Calculated properties

C₁₈H₁₂Br₄ (P-1), at a pressure of 2 GPa
functional: r2SCAN+D3(BJ)
volume per atom: 11.1 Å^3/atom

ZnPd₃Y₂Si₄ (P-4m2), -1% isotropic strain within the (001) plane
functional: r2SCAN
volume per atom: 17.0 Å^3/atom

GaAu₆Ag₂Sb (C2)
functional: PET-OMAD-S (machine-learned potential)
volume per atom: 17.5 Å^3/atom

rock-salt beryllium monoxide
functional: LDA
volume per atom: 5.8 Å^3/atom
measured: BeO (P63mc): volume 6.90 Å³/atom (diffraction)